| Formula | Space group | Method | FWHM of the Eu²⁺ emission band at 300 K [meV] |
|---|---|---|---|
| sodium lithium magnesium selenide (NaLiMgSe2) | P3m1 | r²SCAN+U ΔSCF (by force constants at a structure that a learned potential relaxed and DFT didn't) | 179 |
| orthorhombic barium carbonate | Pnma | a calculation of Eu²⁺'s light (r²SCAN+U ΔSCF and a learned potential's force constants) | 348 |
| SrHI | P4/nmm | a calculation of Eu²⁺'s light (r²SCAN+U ΔSCF and a learned potential's force constants) | 326 |